| Formula | Symmetry | Method | Volume [Å³/atom] | observed |
|---|---|---|---|---|
| Mg3Au2Zn | P4/mmm | r²SCAN | 17.4 | - |
| NaLaIn2Br6 | R3, rhombohedral | r2SCAN+rVV10 | 35.2 | - |
| Ba4RhAsBr2 | P2/m, monoclinic | r2SCAN+rVV10 | 36.2 | - |
| InVSe2 | Cm, monoclinic | r2SCAN+rVV10 | 23.5 | - |
| La6Bi5Te | C2/m, monoclinic | r2SCAN+rVV10 | 35.9 | - |
| C4H12Cu2F4N2O4 | C2/c | r2SCAN+rVV10 | 8.9 | volume 9.65 Å³/atom (298 K, diffraction) |
| Ca3Fe2(SeO3)6 | R-3c, rhombohedral | r2SCAN+U | 14.2 | - |
| Y4CTe2S | P2/m | r²SCAN | 23.8 | - |